AlSnF$_{7}$ [P3$_{1}$21] by r2SCAN => incompressibility 40 GPa
MnFe$_{3}$O$_{2}$(PO$_{4}$)$_{2}$ [C2] by r2SCAN+U => incompressibility 151 GPa
NbSi$_{2}$N$_{4}$ [P6$_{3}$/mmc] by r2SCAN => incompressibility 106 GPa
CsFeI3 [C2/c] by r2SCAN+U+rVV10 => incompressibility 16 GPa
Cr$_{12}$O$_{17}$ [C2] by r2SCAN+U => incompressibility 208 GPa
Mn$_{7}$OF$_{18}$ [P-1] by r2SCAN+U+rVV10 => incompressibility 18 GPa
TaMoCo$_{4}$ZnGa [P4/mmm] by r2SCAN => incompressibility 219 GPa
Ti$_{9}$N [R-3m] by r2SCAN => incompressibility 101 GPa
TiMo$_{4}$Re$_{2}$Se$_{8}$ [P-1] by r2SCAN => incompressibility 55 GPa
MnCrHf4Nb2N6 [P4mm] by r2SCAN => incompressibility 240 GPa
Co$_{2}$PdS$_{4}$ [R3m] by PBEsol => incompressibility 141 GPa
Na$_{3}$CoO$_{4}$ [Pmn2$_{1}$] by r2SCAN+U => incompressibility 44 GPa
Pd$_{6}$BiSe$_{2}$ [I4mm] by r2SCAN => incompressibility 99 GPa
Fe$_{17}$Ti$_{6}$O$_{32}$ [P1] by r2SCAN+U => incompressibility 152 GPa
Ta$_{5}$O$_{7}$ [P4/mmm] by r2SCAN+rVV10 => incompressibility 251 GPa
Ag2ZnIn [Fm-3m] by r2SCAN+rVV10 => incompressibility 97 GPa
HgNiO3 [R-3c] by r2SCAN => incompressibility 175 GPa
Ba$_{2}$Ge [Pnma] by r2SCAN => incompressibility 24 GPa
AlBO$_{3}$ [I-4m2] by r2SCAN => incompressibility 293 GPa [measured: AlBO3 (R-3c): bulk modulus = 207.2 GPa (synchrotron powder XRD in a diamond anvil cell at room temperature)]
Ca4NiIr3O14 [R-3m] by r2SCAN => incompressibility 157 GPa
ScSbO4 [P2/c] by r2SCAN => incompressibility 182 GPa
orthorhombic TeF$_{6}$ by r2SCAN+rVV10 => incompressibility 14 GPa
Sr7Cu4Tc6O21 [P-1] by r2SCAN+U => incompressibility 159 GPa
Ga2AlAs3 [Imm2] by r2SCAN => incompressibility 74 GPa
BaSc$_{2}$Se$_{4}$ [P2/m] by r2SCAN => incompressibility 46 GPa
SiB$_{2}$O$_{5}$ [C222$_{1}$] by r2SCAN+rVV10 => incompressibility 27 GPa
Cu2NiN2F4 [P2/m] by r2SCAN+rVV10 => incompressibility 46 GPa
Ba3LaMo3O12 [P-1] by r2SCAN+U => incompressibility 115 GPa
CoPd$_{5}$Si$_{2}$ [P-4] by r2SCAN => incompressibility 177 GPa
ScNbN$_{2}$ [P6$_{3}$/mmc], spin polarization neglected by r2SCAN => incompressibility 279 GPa
NaBeNi$_{4}$Al$_{6}$O$_{18}$ [P2$_{1}$/m] by r2SCAN => incompressibility 199 GPa
Hf$_{4}$Fe$_{7}$Co [P-3m1] by r2SCAN => incompressibility 152 GPa